## fcc La
DFT (PBEsol) results
bulk modulus: 27 GPa
experimental value: bulk modulus 23.1 GPa (fcc)

## CsRbO6Br2 (R3m)
MACE-MPA-0 (machine-learned potential) results
remark: doubtful: it relaxed to a cell whose proportions differ from the given one's by over 8%
bulk modulus: 14 GPa

## TaVWC2 (No. 160)
DFT (r2SCAN) results
bulk modulus: 298 GPa

## BaSr3F8 (No. 221)
PET-OMAD-S (machine-learned potential) results
bulk modulus: 67 GPa

## gamma TiAl, pressure: 6 GPa
PET-OMAD-S (machine-learned potential) results
bulk modulus: 129 GPa
experimental value: TiAl (γ, P4/mmm) at ambient pressure: bulk modulus 110 GPa (298 K)

## BAl2P2As (No. 156)
PET-MAD-S 1.6 (machine-learned potential) results
bulk modulus: 93 GPa

## Mg4SnSi (No. 123)
PET-OMAD-S (machine-learned potential) results
bulk modulus: 46 GPa

## HgAl2Te4 (No. 82)
PET-OMAD-S (machine-learned potential) results
bulk modulus: 29 GPa

## Ti2VC2N (No. 107)
PET-OMat-S (machine-learned potential) results
bulk modulus: 265 GPa

## Nb2WCN2 (No. 156)
DFT (PBEsol) results
bulk modulus: 353 GPa

## Al3P2As (No. 156)
DFT (LDA) results
bulk modulus: 85 GPa

## ZnSiN2 (No. 160)
SevenNet-l3i5+D3(BJ) (machine-learned potential) results
bulk modulus: 197 GPa

## AlB2-type NbB2
PET-OMAD-S (machine-learned potential) results
bulk modulus: 253 GPa

## monteponite (CdO), pressure: 8 GPa
DFT (PBEsol) results
bulk modulus: 184 GPa
experimental value: CdO (Fm-3m): bulk modulus 147 GPa (powder, high-pressure X-ray diffraction)

## GaB2N2P (No. 119), +3.6% equibiaxial strain in (001)
DFT (PBEsol) results
bulk modulus: 177 GPa

## rock-salt MgS (Fm-3m)
DFT (PBEsol) results
bulk modulus: 79 GPa
experimental value: bulk modulus 78.9 GPa

## GeSiC2 (No. 115), -1% equibiaxial strain in (100)
DFT (PBEsol) results
bulk modulus: 218 GPa

## ScInN2 (No. 156)
PET-MAD-S 1.6 (machine-learned potential) results
bulk modulus: 132 GPa

## HfZr2N3 (No. 139)
PET-OMAD-S (machine-learned potential) results
bulk modulus: 254 GPa

## AgMgPdSn (No. 216)
DFT (LDA) results
bulk modulus: 113 GPa

## L21 HfPd2Al
DFT (PBEsol) results
bulk modulus: 174 GPa

## L11 NiCu (R-3m)
DFT (PBEsol) results
bulk modulus: 199 GPa

## wurtzite InSb
PET-OMAD-S (machine-learned potential) results
bulk modulus: 46 GPa
experimental value: InSb (F-43m): bulk modulus 46.6 GPa (300 K, from measured elastic constants)

## RbNa3Br4 (No. 221)
DFT (LDA) results
bulk modulus: 23 GPa

## MgSiS3 (R-3)
PET-OMAD-S (machine-learned potential) results
bulk modulus: 85 GPa

## rock-salt NaCl (Fm-3m)
DFT (PBEsol) results
bulk modulus: 27 GPa
experimental value: bulk modulus 24.3 GPa

## LiAg2Al (No. 225)
PET-OMAD-S (machine-learned potential) results
bulk modulus: 80 GPa

## TaNb (Pm-3m)
DFT (PBEsol) results
bulk modulus: 196 GPa

## In2SeS (No. 160)
rev-vdW-DF2 results
bulk modulus: 27 GPa

## graphite (C) (No. 194)
rev-vdW-DF2 results
bulk modulus: 161 GPa
experimental value: bulk modulus 33 GPa (graphite, 298 K)

## half-Heusler TiIrSb
DFT (PBEsol) results
bulk modulus: 173 GPa

## Ag
rev-vdW-DF2 results
bulk modulus: 98 GPa
experimental value: bulk modulus 101 GPa